Computed values

Task: estimate the DFT-r2SCAN result for MnCoNiAl (F-43m).
Answer: bulk elastic modulus 182 GPa

Task: estimate the DFT-r2SCAN result for Ni4Sn3Sb (Pmm2).
Answer: bulk elastic modulus 127 GPa

Q: What does DFT-r2SCAN give for hexagonal NbSi2?
A: The bulk elastic modulus is 184 GPa.
Experimentally, NbSi2 (P6422) has a bulk modulus of 191.5 GPa (single crystal, resonant ultrasound spectroscopy).

Q: What does DFT-r2SCAN give for ScZr3Co4 (Pmmm)?
A: The bulk elastic modulus is 127 GPa.